| Formula | Symmetry | Case | Theory | Result | measured |
|---|---|---|---|---|---|
| hexagonal TiS | P-6m2, #187 | +0.75% shear strain between [1-100] and [0001] | r2SCAN meta-GGA | lowest zone-center optical phonon frequency (negative if imaginary) 321.9 1/cm | - |
| rhombohedral NaGdSe2 | R-3m, #166 | -0.8% biaxial strain in the (0001) plane | PBEsol0 | lowest zone-center optical phonon frequency (negative if imaginary) 112.3 1/cm | - |
| tetragonal Ca2Sc2O5 | P4/mmm, #123 | - | r2SCAN meta-GGA | lowest zone-center optical phonon frequency (negative if imaginary) -133.7 1/cm; average high-frequency dielectric constant 4.002; n_∞ (orientational average) 2.001; refractive index difference n_e − n_o -0.051 | - |
| 15R-SiC | - | at 20 GPa | DFT (PBEsol) | lowest zone-center optical phonon frequency (negative if imaginary) 160.8 1/cm; average high-frequency dielectric constant 7.016; n_∞ (orientational average) 2.649; refractive index difference n_e − n_o 0.055 | SiC (15-layer polytype, R3m): size of the birefringence 0.0474 (doped, at 584 nm, interference fringes in a prism); SiC (15R, R3m) at ambient pressure: electronic permittivity 6.52 (in the basal plane, 300 K), refractive index 2.7609 (at 467 nm, along c, prism minimum deflection) |